MACE-MPA-0 (machine-learned potential) gives monoclinic Se₄SiSn (C2) a mean atomic volume of 33 Å^3/atom. HSE06 predicts that 10H-silicon carbide (P3m1) has a calculated min. direct gap of 4.194 eV. Experimentally, SiC (3C, F-43m) has a smallest direct gap of 6.0 eV (298 K). r²SCAN predicts that monoclinic Cu₂In₂S₃Se (C2) has a calculated band-gap energy of 0.3 eV. Measurements on CuInSe0.5S1.5 (alloy, I-42d) find a band gap of 1.33 eV (film, 295 K, optical transmission). r²SCAN gives TiGe2S2O4 (P1) (on the lattice of SnGe2S2O4) a mean distance to the closest neighbouring atom of 1.858 Å and a mean distance between the titanium site and the 2 closest atoms of 1.787 Å. MEAM (force field) gives delta-titanium nitride (-2.4% uniaxial strain along [111]) a strain-induced change in total energy of 6.425 meV per atom and an applied uniaxial stress (σ > 0 for tension) of -8.721 GPa. PET-OMat-S (machine-learned potential) gives antifluorite diiridium phosphide an enthalpy of formation of -0.4 eV per atom. LDA gives trigonal MoReS₂Te₂ (P3m1) an electronic density of states near the Fermi level (within about 0.2 eV) of 0.428 states/eV per atom. GGA-PBE predicts that tetragonal CGeSi₂ (P4̄m2) (+1% uniaxial strain along [110]) has an electronic density of states near the Fermi level (within about 0.2 eV) of 0.068 states/eV per atom, a strain-induced change in total energy of 0.786 meV per atom and an applied uniaxial stress (σ > 0 for tension) of 1.736 GPa.